{"formula": "CoFeCrScO6", "sg": "R3", "xc": "GGA-PBEsol", "magnetization M [μB per atom]": 0.80}
{"formula": "Zn3S2Se", "sg": "Cc", "case": "-1.6% strain applied along the [100] axis", "xc": "DFT-LDA", "average volume per atom [Å^3/atom]": 19.3}
{"formula": "Si3C2Sn", "sg": "P3m1", "case": "at 4 GPa", "xc": "rev-vdW-DF2", "cell parameter a [angstrom]": 3.051, "lattice constant c [angstrom]": 10.62, "density ρ [g cm⁻³]": 4.403, "⟨dNN⟩ [angstrom]": 2.011, "shortest C nearest-neighbour distance [angstrom]": 1.868, "first-shell C bond distance (max.) [angstrom]": 1.897}
{"formula": "ZrSe2", "sg": "P4_2/nmc", "experiment": "ZrSe2 (P-3m1): smallest direct gap 1.61 eV", "xc": "HSE06@PBE", "theoretical minimum vertical band gap [eV]": 1.505}
{"formula": "AlAg", "sg": "P-6m2", "case": "(0001) in-plane biaxial strain of +0.8%", "xc": "GGA-PBE", "remark": "without LO-TO splitting", "highest Γ-point phonon frequency [cm⁻¹]": 248}
{"formula": "gray tin (Sn)", "experiment": "Debye temperature 210 K (gray); Sn (I41/amd): Poisson's ratio 0.33 (293 K, annealed), Knoop hardness 6.8 kgf/mm² (10 g load, mechanically polished), longitudinal speed of sound 3380 m/s (293 K), transverse speed of sound 1.67 km/s (298 K)", "xc": "GGA-PBE", "νH": 0.260, "HV (empirical estimate) [GPa]": 3.101, "polycrystalline longitudinal sound velocity [km/s]": 3.435, "isotropic aggregate VS [km/s]": 1.958, "Debye temperature (elastic) [K]": 194.8}
{"formula": "Ru3Rh", "sg": "P-6m2", "xc": "WC", "DOS near EF (about ±0.2 eV) [states/eV per atom]": 0.896, "Fermi-surface average of vF [10⁵ m/s]": 5.203}
{"formula": "Sn6Cu5Co", "sg": "R-3", "case": "(0001) in-plane biaxial strain of -1.5%", "xc": "SevenNet-l3i5 (machine-learned potential)", "E_strained − E_unstrained [meV atom⁻¹]": 3.011, "average in-plane stress (tensile positive) [GPa]": -1.700}
{"formula": "AlIn3N2P2", "sg": "P3m1", "xc": "r²SCAN", "theoretical E_gap [eV]": 0.00}
{"formula": "SnSi3CGe3", "sg": "Cm", "case": "-1.2% strain applied along the [001] axis", "xc": "GGA-PBE", "average volume per atom [Å^3/atom]": 20.2}
{"formula": "BiSbTe4", "sg": "C2/m", "xc": "GGA-PBEsol", "average volume per atom [Å^3/atom]": 31.4}
{"formula": "AlGaAs2", "sg": "Cm", "case": "under uniaxial strain of +1.6% in the [100] direction, other dimensions fixed", "xc": "HSE06@PBE", "theoretical minimum vertical band gap [eV]": 1.720}